{"formula": "face-centered cubic Ir", "case": "+2.25% [001]/[110] shear strain", "xc": "r2SCAN meta-GGA", "density of states N(E) averaged over approximately EF ± 0.2 eV [states/eV per atom]": 0.877, "mean carrier speed at the Fermi energy [10⁵ m/s]": 8.127, "orientationally averaged unscreened plasma frequency [eV]": 10.84, "ρ × λ (directional average) [10⁻¹⁶ Ω m²]": 3.700, "strain energy [meV per atom]": 6.248, "shearing stress (τ) [GPa]": 6.270, "experimental value": "Ir (Fm-3m): product of resistivity and mean free path 3.8 10⁻¹⁶ Ω m² (film, 295 K, by Fuchs' model, Fuchs-Sondheimer fit of resistivity against thickness)"}
{"formula": "hcp Re", "sg": "P63/mmc", "case": "at 8 GPa", "xc": "LAK", "density of states N(E) averaged over approximately EF ± 0.2 eV [states/eV per atom]": 0.748, "mean carrier speed at the Fermi energy [10⁵ m/s]": 5.806}
{"formula": "hcp Tc", "sg": "P63/mmc, #194", "xc": "DFT (PBE)", "density of states N(E) averaged over approximately EF ± 0.2 eV [states/eV per atom]": 1.061, "mean carrier speed at the Fermi energy [10⁵ m/s]": 5.142, "orientationally averaged unscreened plasma frequency [eV]": 8.116, "bare in-plane plasma frequency ωp,ab [eV]": 7.542, "Drude plasma energy ħω_p along the c axis [eV]": 9.157, "ρ × λ (directional average) [10⁻¹⁶ Ω m²]": 4.891}
{"formula": "cubic Laves phase BiAu2", "case": "at 2 GPa", "xc": "DFT (PBEsol)", "density of states N(E) averaged over approximately EF ± 0.2 eV [states/eV per atom]": 0.225, "modulus of rigidity (Hill average) [GPa]": 31.43, "aggregate Young's modulus Y (VRH) [GPa]": 87.44, "second-order elastic constant C11 [GPa]": 167.5, "second-order elastic constant C12 [GPa]": 116.8, "second-order elastic constant C44 [GPa]": 36.31}
{"formula": "HfNbC2", "sg": "R-3m", "xc": "PBE+SOC", "density of states N(E) averaged over approximately EF ± 0.2 eV [states/eV per atom]": 0.315, "mean carrier speed at the Fermi energy [10⁵ m/s]": 6.406}
{"formula": "Na", "sg": "Im-3m, #229", "case": "+2.25% [110]/[001] shear strain", "xc": "RPBE", "density of states N(E) averaged over approximately EF ± 0.2 eV [states/eV per atom]": 0.448, "mean carrier speed at the Fermi energy [10⁵ m/s]": 11.21, "orientationally averaged unscreened plasma frequency [eV]": 6.051, "ρ × λ (directional average) [10⁻¹⁶ Ω m²]": 14.48, "strain energy [meV per atom]": 0.542, "shearing stress (τ) [GPa]": 0.123, "experimental value": "unstrained Na (Im-3m): plasma energy 5.91 eV (from optical plasma edge, core polarisation neglected)"}
{"formula": "TiNi2Al", "sg": "Fm-3m", "xc": "DFT-LDA", "density of states N(E) averaged over approximately EF ± 0.2 eV [states/eV per atom]": 0.845, "mean carrier speed at the Fermi energy [10⁵ m/s]": 3.083}
{"formula": "TiPd", "sg": "P4/mmm, #123", "xc": "DFT (PBEsol)", "density of states N(E) averaged over approximately EF ± 0.2 eV [states/eV per atom]": 1.162, "mean carrier speed at the Fermi energy [10⁵ m/s]": 3.923, "modulus of rigidity (Hill average) [GPa]": 66.40, "aggregate Young's modulus Y (VRH) [GPa]": 177.0, "second-order elastic constant C11 [GPa]": 270.2, "second-order elastic constant C12 [GPa]": 106.4}
{"formula": "NiIrRu2", "sg": "P3m1, #156", "xc": "DFT (PBE)", "density of states N(E) averaged over approximately EF ± 0.2 eV [states/eV per atom]": 0.988, "mean carrier speed at the Fermi energy [10⁵ m/s]": 3.997}
{"formula": "CsCl-type OsTi", "xc": "DFT-LDA", "density of states N(E) averaged over approximately EF ± 0.2 eV [states/eV per atom]": 0.199, "mean carrier speed at the Fermi energy [10⁵ m/s]": 8.185}
{"formula": "B2 AlCo", "xc": "DFT (PBEsol)", "density of states N(E) averaged over approximately EF ± 0.2 eV [states/eV per atom]": 0.419, "orientationally averaged unscreened plasma frequency [eV]": 4.035, "ρ × λ (directional average) [10⁻¹⁶ Ω m²]": 17.04, "bare in-plane plasma frequency ωp,ab [eV]": 3.995, "Drude plasma energy ħω_p along the c axis [eV]": 3.993, "ρ0λ within the basal plane [10⁻¹⁶ Ω m²]": 17.16}
{"formula": "B1 ScSe", "xc": "r2SCAN meta-GGA", "density of states N(E) averaged over approximately EF ± 0.2 eV [states/eV per atom]": 0.602, "mean carrier speed at the Fermi energy [10⁵ m/s]": 6.647, "orientationally averaged unscreened plasma frequency [eV]": 6.017, "ρ × λ (directional average) [10⁻¹⁶ Ω m²]": 9.502}